Calculated properties

Compound  Symmetry  System  observed  Theory  Remark  Result
ZB GaAs  -  -  Poisson's ratio 0.24, nanoindentation hardness 8.4 GPa, longitudinal speed of sound 5.15 km/s (acoustic velocity for backward Brillouin scattering), transverse speed of sound 3.35 km/s (300 K), Debye temperature 345 K (zincblende, 0 K, from elastic constants)  PBEsol  -  Poisson's ratio (Hill) 0.253; Vickers hardness (empirical model) 6.295 GPa; longitudinal wave velocity of the polycrystalline aggregate 4.920 km/s; transverse wave speed cT in a polycrystalline solid 2.828 km/s; Debye temperature derived from elastic moduli 328.6 K
Ga2AlPAs2  P3m1  -  -  PBE  -  lowest zone-center optical phonon frequency (negative if imaginary) 60.17 1/cm
Ga4TeSeS2  Ama2  -  -  mBJ  -  hole effective mass mh* harmonically averaged over directions 0.539 m₀
MnCoTe2S2  Pm  +3.6% biaxial strain in the (001) plane, other dimensions held  -  PBE  doubtful  N(E) within ~0.2 eV of EF 0.672 states/eV per atom; degree of spin polarisation around EF 13.52 %; highest spin magnetic moment among all atomic sites 2.890 μB; E_strained − E_unstrained 20.00 meV/atom; average in-plane stress (tensile positive) 4.397 GPa